Computed values

Q: What does DFT-r2SCAN give for a Sc₂AuAl₃(10-10) slab (#194) (4.6 Å film)?
A: The theoretical band gap E_g is 0.00 eV.

Q: What does r²SCAN+SOC give for Al substituting for Ga in Ti3MoGa2 (P4/mmm) (1 in 8)?
A: The energy of substitution is 0.20 eV.

Q: What does AM05 give for a Pb dopant on a Ga site (PbGa) (site 2 of 2) in BaGa₄O₇ (#31) (1 in 16)?
A: The theoretical widest gap in the density of states around E_F is 1.358 eV and the theoretical HOMO-LUMO gap is 0.294 eV.

Q: What does HSE12s give for a neutral B vacancy (site 1 of 2) in Ga4B2As5Sb (P3m1) (36-atom cell) (remark: doubtful)?
A: The M_tot per cell is 0.500 μ_B and the largest single-site spin moment (m_max) is 0.081 μ_B.

Task: estimate the DFT-HSE06 result for a neutral Ga antisite on the Sc site (GaSc) (site 1 of 2) in Sc₂In₃GaN₆ (#156) (36-atom cell).
Answer: theoretical widest gap in the density of states around E_F 2.381 eV and theoretical HOMO-LUMO gap 2.381 eV

Q: What does DFT (LDA) give for a (111)-oriented surface of potassium hexafluoronickelate(IV) (K₂NiF₆) (#225) (14.0 Å film)?
A: The electron affinity is 6.02 eV.

Task: estimate the DFT-HSE06 result for a neutral Si vacancy in Ge7Si (Pm) (32-atom cell).
Answer: theoretical HOMO-LUMO gap 0.000 eV

Task: estimate the BEEF-vdW result for gadolinium aluminate (GdAlO₃) (#167).
Answer: theoretical widest gap in the density of states around E_F 3.002 eV and theoretical HOMO-LUMO gap 3.002 eV
In experiments on GdAlO3 (Pnma), the optical gap is 7.08 eV (host exciton energy).

Q: What does r²SCAN-L give for a neutral N vacancy (next to 1 B) in Al3BN2P2 (P3m1) (32-atom cell, from the pure elements) (remark: doubtful: it includes the strain energy of another functional's geometry)?
A: The formation enthalpy is 4.94 eV.

Q: What does DFT-r2SCAN give for a neutral Te vacancy in Sc6CuTe2 (P-62m) (27-atom cell, from the pure elements)?
A: The formation enthalpy is 4.50 eV.

Q: What does MS-B86bl give for a neutral Hf-site vacancy (VHf) (site 3 of 3) in Hf₃S₄Te₂ (#156) (36-atom cell, from the pure elements) (remark: doubtful: it includes the strain energy of another functional's geometry)?
A: The formation enthalpy is 4.20 eV.

Task: estimate the HISS result for a (010)-oriented surface of strontium iodide (SrI₂) (#61) (15.2 Å film).
Answer: theoretical direct gap E_g,dir 4.970 eV

Q: What does BEEF-vdW give for the (11-20) surface of MgHf2C (R3m) (4.9 Å film)?
A: The density of states N(E) averaged over approximately E_F ± 0.2 eV is 1.043 states/eV per atom.

Q: What does HISS give for the (110) surface of V3WCr (C2/m) (8.7 Å film)?
A: The workfunction is 3.66 eV.

Task: estimate the rVV10 result for chromium sulfide chloride (CrSCl) (#156).
Answer: largest single-site spin moment (m_max) 2.935 μ_B, magnetocrystalline anisotropy energy (MAE, easy axis positive) 0.020 meV per atom, MCA energy density (+ easy axis, − easy plane) 0.163 MJ/m³ and orbital magnetic moment of the most magnetic element -0.018 μ_B

Task: estimate the DFT-r2SCAN result for a neutral Sb-on-Ga antisite (site 1 of 3) in Ga3NAsSb (Cm) (36-atom cell).
Answer: maximum host-atom displacement Δr_max 0.304 angstrom

Q: What does DFT-PBEsol give for a Ba₃Au(110) slab (#63) (8.4 Å film)?
A: The surface energy σ is 0.48 J m-2.

Task: estimate the DFT-HSE06 result for the (100) surface of Ta2NbWRu2 (Cmmm) (4.4 Å film) (remark: doubtful: it includes the strain energy of another functional's geometry).
Answer: surface energy σ 2.70 J m-2

Q: What does DFT-HSE06 give for the (10-11) surface of BaCaBiBr (R-3m) (13.5 Å film)?
A: The surface energy σ is 0.43 J m-2.

Task: estimate the DFT-r2SCAN result for Si substituting for P (site 2 of 2) in B2PSb (R3m) (1 in 18).
Answer: length of lattice vector a 3.471 angstrom, c-axis length 34.16 angstrom, average of the 4 shortest interatomic distances from the doping site 2.095 angstrom and change in cell volume per atom 0.041 %

Q: What does DFT-r2SCAN give for a Fe₅O₈(100) slab (#12) (4.8 Å film)?
A: The surface energy σ is 0.98 J m-2.

Q: What does SevenNet-l3i5 (machine-learned potential) give for the (001) surface of TaTi2O6 (P42/mnm) (17.9 Å film)?
A: The surface energy σ is 1.13 J m-2.

Q: What does DFT-r2SCAN give for TlFeSe₂ (#12) (remark: not the ground state; doubtful)?
A: The theoretical band gap E_g is 0.00 eV.
Experimentally, it has a band gap of 0.68 eV (electrical conductivity vs temperature).

Q: What does DFT-r2SCAN give for K2PtTeSe (C2/m)?
A: The formation energy is -1.00 eV/atom.

Task: estimate the rVV10 result for Ga substituting for Cu in orthorhombic CuGeO3 (Pmma) (1 in 6) (remark: not the ground state; doubtful: two programs disagree under rVV10).
Answer: M_tot per cell 4.056 μ_B and largest single-site spin moment (m_max) 0.573 μ_B

Task: estimate the BEEF-vdW result for Sr3MgC8 (Cm) (remark: doubtful: it includes the strain energy of another functional's geometry).
Answer: mixing energy relative to MgC₂ and SrC₂ in the C2/m structure 39.48 meV per atom

Task: estimate the DD-r²SCANH result for Ga substituting for Si in SiSSe (C2/m) (1 in 12).
Answer: theoretical widest gap in the density of states around E_F 2.986 eV, M_tot per cell 1 μ_B and largest single-site spin moment (m_max) 0.143 μ_B

Q: What does DFT-PBEsol give for a WInO₄(010) slab (#65) (7.0 Å film)?
A: The density of states N(E) averaged over approximately E_F ± 0.2 eV is 0.622 states/eV per atom.

Task: estimate the DFT-PBEsol result for Mg₂BiN (#166).
Answer: volume 17.4 Å³ per atom

Task: estimate the optPBE-vdW result for Ta3W4Mo (P4/mmm) (remark: doubtful: it includes the strain energy of another functional's geometry).
Answer: formation energy -0.10 eV/atom

Q: What does WC give for the (010) surface of La6NSe3S2 (C2/m) (18.4 Å film) (remark: doubtful: it includes the strain energy of another functional's geometry)?
A: The surface energy σ is 1.02 J m-2.

Task: estimate the DFT-HSE06 result for Ga substituting for In in alpha′-Ag3In (Pm-3m) (1 in 8) (remark: doubtful).
Answer: density of states N(E) averaged over approximately E_F ± 0.4 eV 0.289 states/eV per atom